F$_{6}$InNi in R-3 (-1.5% uniaxial strain along [0001]) was studied in r2SCAN, where its lattice parameter c equals 13.53 angstrom, its theoretical density equals 4.669 g/cm³, its mean nearest-neighbour (NN) spacing equals 1.918 angstrom, its minimum first-shell distance around In equals 2.081 angstrom, its longest In bond length in the first coordination shell equals 2.081 angstrom and its mean strain normal to the load axis equals 0.810 %. Within r2SCAN, Sr$_{4}$Te$_{3}$ in R-3m (-1% uniaxial strain along [11-20]) is found to have a lattice parameter c of 46.14 angstrom, a theoretical density of 4.215 g/cm³, a mean nearest-neighbour (NN) spacing of 3.326 angstrom, a minimum first-shell distance around Te of 3.320 angstrom, a longest Te bond length in the first coordination shell of 3.348 angstrom and a mean strain normal to the load axis of 0.260 %. HfTiCu in I4mm (+3% uniaxial strain along [100]) was studied in r2SCAN, where its lattice parameter c equals 10.65 angstrom, its theoretical density equals 9.429 g/cm³, its mean nearest-neighbour (NN) spacing equals 2.731 angstrom, its minimum first-shell distance around Ti equals 2.663 angstrom, its longest Ti bond length in the first coordination shell equals 3.365 angstrom and its mean strain normal to the load axis equals -0.970 %. Within r2SCAN, InPd$_{7}$ in I4/mmm (+1% uniaxial strain along [100]) is found to have a lattice parameter c of 15.84 angstrom, a theoretical density of 11.56 g/cm³, a mean nearest-neighbour (NN) spacing of 2.776 angstrom, a minimum first-shell distance around Pd of 2.767 angstrom, a longest Pd bond length in the first coordination shell of 2.821 angstrom and a mean strain normal to the load axis of -0.438 %. Within r2SCAN, Hf$_{3}$Mg$_{3}$NiPd$_{5}$ in Cmm2 (at 16 GPa) (remark: doubtful: two programs disagree under PBEsol) is found to have a lattice parameter c of 6.423 angstrom. delta-AuSn (+1% uniaxial strain along [11-20]) was studied in r2SCAN (remark: doubtful: the k-mesh, or the interpolation on it, may be too coarse), where its lattice parameter c equals 5.594 angstrom, its theoretical density equals 11.38 g/cm³, its minimum first-shell distance around Au equals 2.797 angstrom, its longest Au bond length in the first coordination shell equals 2.881 angstrom and its mean strain normal to the load axis equals -0.453 %. In the lab, unstrained AuSn (NiAs type, P63/mmc) shows a = 4.32, c = 5.52 Å. In the lab, unstrained AuSn (δ, NiAs type, P63/mmc) shows a density of 11.74 g/cm³. Hf$_{3}$N$_{4}$ in R-3m was studied in r2SCAN (remark: doubtful), where its lattice parameter c equals 25.24 angstrom. Within r2SCAN, AsB$_{5}$N$_{4}$ in Imm2 is found to have a lattice parameter c of 3.842 angstrom, a theoretical density of 4.245 g/cm³ and a mean nearest-neighbour (NN) spacing of 1.618 angstrom. F$_{4}$Nb in I4/mmm (+2% uniaxial strain along [100]) was studied in r2SCAN+rVV10, where its lattice parameter c equals 7.792 angstrom, its theoretical density equals 4.272 g/cm³, its mean nearest-neighbour (NN) spacing equals 1.945 angstrom, its minimum first-shell distance around F equals 1.873 angstrom, its longest F bond length in the first coordination shell equals 2.075 angstrom and its mean strain normal to the load axis equals -0.102 %. Experiment gives unstrained F4Nb (I4/mmm) a = 4.081, c = 8.162 Å (powder X-ray diffraction). Experiment gives unstrained F4Nb (tetragonal, I4/mmm) a density of 4.01 g/cm³ (298 K). Within r2SCAN, Ga4CO4 in I-4 (+1% uniaxial strain along [110]) is found to have a lattice parameter c of 4.621 angstrom, a theoretical density of 5.053 g/cm³, a mean nearest-neighbour (NN) spacing of 1.885 angstrom, a minimum first-shell distance around O of 1.878 angstrom, a longest O bond length in the first coordination shell of 1.922 angstrom and a mean strain normal to the load axis of -0.300 %. Within r2SCAN, AsCo$_{4}$La$_{2}$P$_{3}$ in Amm2 (remark: doubtful: two programs disagree under PBEsol) is found to have a lattice parameter c of 10.79 angstrom. Within r2SCAN, AlB2-type B$_{2}$Mg (+3% uniaxial strain along [11-20]) is found to have a lattice parameter c of 3.506 angstrom, a theoretical density of 2.599 g/cm³, a mean nearest-neighbour (NN) spacing of 2.008 angstrom, a minimum first-shell distance around Mg of 2.488 angstrom, a longest Mg bond length in the first coordination shell of 2.519 angstrom and a mean strain normal to the load axis of -0.279 %. As measured, unstrained B2Mg (AlB2 type, P6/mmm) has a = 3.083, c = 3.521 Å. As measured, unstrained B2Mg (P6/mmm) has a density of 2.57 g/cm³.